{"compound": "PbTiO3", "space_group": "P4mm", "method": "PBEsol", "volume [Å³/atom]": 13, "lab value": "volume = 12.68 Å³/atom (298 K, diffraction)"}
{"compound": "rock-salt AgCl", "space_group": "Fm-3m", "method": "PBE", "volume [Å³/atom]": 22, "lab value": "volume = 21.33 Å³/atom (diffraction)"}
{"compound": "ZrC2", "space_group": "P6/mmm", "method": "PBEsol", "volume [Å³/atom]": 9}
{"compound": "MoSi2-type OsAl2", "system": "-1% equibiaxial strain in (110)", "method": "SevenNet-l3i5 (machine-learned potential)", "volume [Å³/atom]": 14}
{"compound": "L21 NbRu2Al", "system": "at 6 GPa", "method": "LDA", "volume [Å³/atom]": 14, "lab value": "NbRu2Al (Fm-3m) at ambient pressure: volume = 14.43 Å³/atom (diffraction)"}
{"compound": "TiN", "system": "[111] axis strained uniaxially by +1.6%", "method": "r2SCAN", "volume [Å³/atom]": 10, "lab value": "unstrained TiN (Fm-3m): volume = 9.51 Å³/atom (diffraction)"}
{"compound": "Mg3Sb2", "space_group": "P-3m1", "system": "+1% uniaxial strain along [11-20]", "method": "MACE-MPA-0 (machine-learned potential)", "volume [Å³/atom]": 27, "lab value": "unstrained Mg3Sb2 (P-3m1): volume = 26.18 Å³/atom (diffraction)"}
{"compound": "Rh", "method": "PET-OMAD-S (machine-learned potential)", "volume [Å³/atom]": 13, "lab value": "volume = 13.75 Å³/atom (diffraction)"}
{"compound": "ZrScN2", "space_group": "P4/mmm", "system": "1/1 SL", "method": "r2SCAN", "volume [Å³/atom]": 12}
{"compound": "rock-salt RbCl", "space_group": "Fm-3m", "method": "LDA", "volume [Å³/atom]": 32, "lab value": "volume = 35.63 Å³/atom (diffraction)"}
{"compound": "ordered Li2Se0.75S0.25", "space_group": "Pm-3m", "method": "PBE", "volume [Å³/atom]": 17}
{"compound": "ordered Sc0.5Al0.5N", "space_group": "P-4m2", "method": "MACE-MPA-0 (machine-learned potential)", "volume [Å³/atom]": 13}
{"compound": "RbN3", "space_group": "P4/mmm", "system": "at 8 GPa", "method": "r2SCAN", "volume [Å³/atom]": 16}
{"compound": "TiTaNb2", "space_group": "P4mm", "method": "PBEsol", "volume [Å³/atom]": 17}
{"compound": "alpha-Ti", "system": "at 15 GPa", "method": "PBE", "volume [Å³/atom]": 16, "lab value": "Ti (P63/mmc) at ambient pressure: volume = 17.66 Å³/atom (diffraction)"}
{"compound": "PbSb2O6-type CaSb2O6", "method": "PET-OMAD-S (machine-learned potential)", "volume [Å³/atom]": 13, "lab value": "volume = 13.27 Å³/atom (294 K, diffraction)"}